Computed values

B2 MgAg (Pm-3m)
functional: r2SCAN meta-GGA
density: 6.124 g/cm³
mean distance to the nearest neighbour: 2.855 Å
lattice constant a: 3.297 Å
mean distance from the Mg site to its 8 nearest neighbours: 2.855 Å
expt.: density 6.013 g/cm³ (beta', single crystal, 350 K), a = 3.31 Å (β, cP2)

Ni2FeMo (P4/mmm)
functional: DFT (PBE)
density: 9.077 g/cm³
mean distance to the nearest neighbour: 2.538 Å
lattice constant a: 2.581 Å
lattice constant c: 7.395 Å
mean distance from the Mo site to its 12 nearest neighbours: 2.642 Å

B1 scandium(III) nitride
functional: DFT (PBEsol)
density: 4.377 g/cm³
lattice constant a: 4.473 Å
expt.: density 4.21 g/cm³ (B1), a = 4.498 Å (powder X-ray diffraction)

MnFePdNi5 (P4/mmm)
functional: DFT (PBEsol)
density: 9.345 g/cm³
mean distance to the nearest neighbour: 2.467 Å
lattice constant a: 3.580 Å
lattice constant c: 7.081 Å
mean distance from the Pd site to its 12 nearest neighbours: 2.571 Å

MgAu2 (Fd-3m)
functional: DFT (PBEsol)
density: 12.28 g/cm³
mean distance to the nearest neighbour: 2.870 Å
lattice constant a: 7.676 Å
mean distance from the Au site to its 6 nearest neighbours: 2.714 Å

CdZnGeO4 (Imma)
functional: DFT (PBEsol)
density: 6.510 g/cm³
mean distance to the nearest neighbour: 1.900 Å
lattice constant a: 6.025 Å
lattice constant b: 6.218 Å
lattice constant c: 8.563 Å
mean distance from the Ge site to its 4 nearest neighbours: 1.794 Å

ScNbSb2Cl2 (P-6m2)
functional: PBE+D3(BJ)
density: 5.644 g/cm³
mean distance to the nearest neighbour: 2.794 Å
lattice constant a: 3.226 Å
lattice constant c: 14.77 Å
mean distance from the Sb site to its 9 nearest neighbours: 3.163 Å

RuCu (P-6m2)
functional: DFT (PBEsol)
density: 10.82 g/cm³
mean distance to the nearest neighbour: 2.607 Å
lattice constant a: 2.607 Å
lattice constant c: 4.291 Å
mean distance from the Cu site to its 12 nearest neighbours: 2.614 Å

NiFe (Pm-3m)
functional: DFT (PBE)
density: 8.202 g/cm³
mean distance to the nearest neighbour: 2.470 Å
lattice constant a: 2.852 Å
mean distance from the Ni site to its 8 nearest neighbours: 2.470 Å
expt.: NiFe (tetrataenite, P4/mmm): density 8.275 g/cm³ (calculated from cell)

Al4TeSe2S (P3m1)
functional: PBE+D3(BJ)
density: 3.515 g/cm³
mean distance to the nearest neighbour: 2.471 Å
lattice constant a: 3.770 Å
lattice constant c: 16.33 Å
mean distance from the Al site to its 4 nearest neighbours: 2.498 Å

InGa3Sb4 (R3m)
functional: DFT (PBE)
density: 5.321 g/cm³
mean distance to the nearest neighbour: 2.710 Å
lattice constant a: 4.475 Å
lattice constant c: 43.78 Å
mean distance from the Ga site to its 4 nearest neighbours: 2.715 Å

Au2AgPd (P-6m2)
functional: DFT (PBE)
density: 14.68 g/cm³
mean distance to the nearest neighbour: 2.872 Å
lattice constant a: 2.897 Å
lattice constant c: 9.466 Å
mean distance from the Pd site to its 12 nearest neighbours: 2.881 Å